crystal	space group	system	method	remark	result	measured
Cs2Mg2Zn6As3P3	Fmm2	Fmm2 order with 57% unlike pairs	r2SCAN meta-GGA	-	electron effective mass 0.24 m0	-
MgAlGaHfO6	R3	-	MACE-MPA-0 (machine-learned potential)	-	mean atomic volume 10 A^3/atom	-
trigonal NbCrMo2C2N2	P-3m1	-	optPBE-vdW	-	mean atomic volume 10 A^3/atom	-
rhombohedral BaCoC2O6	R-3m	-	PBEsol+DMFT	-	long-time d-shell moment in the paramagnet (maximum over sites) 2.856 μ_B; largest unscreened (instantaneous) d-shell local moment 2.881 μ_B	-
Mn5PtNi2	I4/mmm	-	PET-OMat-S (machine-learned potential)	-	C44 110.4 GPa; Poisson's ratio (Voigt–Reuss–Hill average) 0.287; polycrystalline longitudinal sound velocity 5.302 km s⁻¹; vt (polycrystal) 2.899 km s⁻¹; elastic Debye temperature θD 416.0 K	-
orthorhombic TiMoNi2Al4	Pmm2	-	DFT (PBEsol)	-	E_f -0.4 eV atom⁻¹	-
trigonal TaNb2SiC4	P3m1	ordered P3m1 structure with 30% unlike-atom pairs	DFT (PBEsol)	-	D(E) averaged from about 0.4 eV below to about 0.4 eV above EF 0.410 states/eV per atom; energy difference ΔE with respect to the P3m1 arrangement having 40% dissimilar-atom pairs -4.857 meV atom⁻¹	-
orthorhombic Al3NbO7	Pnma	-	MACE-MPA-0+D3(BJ) (machine-learned potential)	-	mean atomic volume 13 A^3/atom	-
MgSc2Ir	P4/mmm	-	DFT-LDA	-	mean atomic volume 19 A^3/atom	-
SiNH6F	R3m	-	DD-RSH-CAM	-	calculated lowest direct band-gap energy E_dir 9.334 eV	-
tetragonal CoPt2Ni5	I4/mmm	+1.5% uniaxial strain parallel to [001]	r2SCAN meta-GGA	-	calculated band gap 0.0 eV	-
rhombohedral H4MnSb3NS6	R3	-	PET-OMat-S (machine-learned potential)	without LO-TO splitting	ω_max(Γ) 3244 1/cm	-
hexagonal Cs3Cl2Br	P-6m2	+1.6% uniaxial strain parallel to [0001]	DFT (PBEsol)	-	E_strained − E_unstrained 0.672 meV atom⁻¹; uniaxial stress (+ tensile, − compressive) 0.340 GPa	-
cubic TaCo7	Fm-3m	-	EAM (force field)	-	mean atomic volume 12 A^3/atom	-
trigonal Co3CuInSb	P3m1	-	SevenNet-l3i5 (machine-learned potential)	-	E_f 0.1 eV atom⁻¹	-
Ti3Co4Rh	R-3m	-	rMS-RPBEl	-	D(E) averaged from about 0.2 eV below to about 0.2 eV above EF 0.748 states/eV per atom	-
Zn8SeTe7	Fmm2	-	DFT (PBEsol)	-	E_f -0.4 eV atom⁻¹	-
orthorhombic CoCu3Al8	C222	-	r2SCAN meta-GGA	-	density 4.575 g/cm^3; average nearest-neighbor distance 2.454 Å; a 4.749 Å; b-axis lattice constant 8.376 Å; cell parameter along the c axis 8.494 Å; ⟨dNN⟩ (Co site, 10-fold coordination) 2.465 Å	-
hexagonal TaWN2	P-6m2	biaxial ε∥ = -3.6%, (0001) plane	DFT (PBEsol)	-	calculated band gap 0.0 eV	-
tetragonal Zn2SiTe4	I-42m	-	MACE-MPA-0 (machine-learned potential)	without LO-TO splitting	ω_max(Γ) 344 1/cm	-
rutile PbO2	-	biaxial ε∥ = +3%, (001) plane	r2SCAN meta-GGA	-	reflectance R at λ = 589 nm 20.95 %; 589 nm refractive index 2.473; extinction coefficient at 589 nm 0.673; 193 nm refractive index 1.662; extinction coefficient at 193 nm 0.786	unstrained PbO2 (plattnerite, P42/mnm): refractive index = 2.3 (at 671 nm, nearly opaque, no birefringence seen)
orthorhombic ZrV2C2	Immm	-	MS-B86bl	-	mean atomic volume 12 A^3/atom	-
tetragonal Os4FeGa5	P4/mmm	-	PET-OMat-S (machine-learned potential)	-	mean atomic volume 14 A^3/atom	-
orthorhombic Fe2Pd3Pt2Ni	Amm2	using the Fe2Co3Pt2Ni cell parameters	DFT (PBEsol)	-	average nearest-neighbor distance 2.403 Å; ⟨dNN⟩ (Pd site, 13-fold coordination) 2.637 Å	-
orthorhombic Co4Ni	Immm	biaxial ε∥ = -1.6%, (100) plane	PET-OMat-S (machine-learned potential)	-	mean atomic volume 11 A^3/atom	-
cubic AgAl	Pm-3m	-	TPSS	-	D(E) averaged from about 0.2 eV below to about 0.2 eV above EF 0.442 states/eV per atom; Fermi-surface average of vF 8.089 10⁵ m/s	-
cubic Co	Fm-3m	-	DFT (PBEsol)	-	D(E) averaged from about 0.2 eV below to about 0.2 eV above EF 1.146 states/eV per atom; Fermi-surface average of vF 3.736 10⁵ m/s; degree of spin polarisation around EF -73.43 %; GH 115.6 GPa; Hill-averaged Young's modulus 298.9 GPa; C11 332.0 GPa	Young's modulus = 199.7 GPa (β (fcc), 298 K), C11 = 225 GPa (298 K); Co (P63/mmc): shear modulus = 75 GPa
tetragonal CaHfNb2O8	I-4m2	-	MACE-MPA-0 (machine-learned potential)	-	mean atomic volume 14 A^3/atom	-
CsRb3Gd4S8	R-3m	-	HSE12	-	K0 44 GPa	-
tetragonal Na2MnSiSe4	P-4	-	PBEsol+SOC	-	net spin moment 0.0 μ_B/atom	-
Cu4Zn3	Immm	at 7.5 GPa	HISS	-	calculated band gap 0.0 eV	-
Sr2Au6Ge	Fm-3m	-	r2SCAN meta-GGA	-	E_f -0.5 eV atom⁻¹	-